Simulation summary

formula & symmetry & case & expt. & functional & result \\
\hline
tetragonal InTe₂Tl & - & - & a = 8.494, c = 7.181 Å (diffraction) & revPBE & lattice constant a 8.914 Å; lattice constant c 7.421 Å \\
EuCdGeS4 & Ama2 & - & - & vdW-DF-cx & lattice constant a 10.046 Å; lattice constant b 9.920 Å; lattice constant c 6.432 Å \\
scheelite-type GeHfO₄ & - & - & - & r2SCAN & calculated least direct gap 5.04 eV \\
Ba2V2Te2O11 & P21/m & - & - & vdW-DF-cx & lattice constant a 7.441 Å; lattice constant b 7.655 Å; lattice constant c 9.529 Å; cell angle β 93.60 degrees \\
TiBr4 & Pa-3 & - & a = 11.25 Å (cubic, SnI4 type) & revPBE+D3 & lattice constant a 11.009 Å \\
chalcopyrite ZnSnAs2 & I-42d & on the r2SCAN+rVV10 structure & band gap = 0.7 eV & r2SCANh & calculated band gap 0.84 eV \\
B2 TiOs & Pm-3m & - & - & optB86b-vdW & formation energy -0.72 eV per atom \\
orthorhombic GeS₂ & Fdd2 & - & GeS2 (P21/c): formation enthalpy = -125 kJ/mol (at 298 K, by fluorine bomb calorimetry) & LDA & formation energy -0.32 eV per atom \\